Calculations on SnPbTe₂ in R3m (-2.4% axial strain in the [11̄00] direction) with PBEsol yield a softest optical mode frequency at q = 0 (negative if unstable) of 53.53 1/cm. Experiment gives unstrained ZnIn2Se4 (alloy, I-42m) a smallest direct gap of 1.82 eV. With HSE06+D3(BJ), we obtain for ZnIn₂Se₄ (zinc indium selenide) in R3m (with the lattice vectors of ZnIn₂S₄) a theoretical minimum vertical band gap of 1.291 eV. Calculations on Mo2NiB2 in Immm with optPBE-vdW (remark: doubtful: it includes the strain energy of another functional's geometry) yield an E_form of -0.4 eV atom⁻¹. With r2SCAN, we obtain for Be₄Si₃CN₈ in C2 a relative permittivity ε_r (electronic contribution, averaged over directions) of 4.299 and a directionally averaged long-wavelength refractive index of 2.073.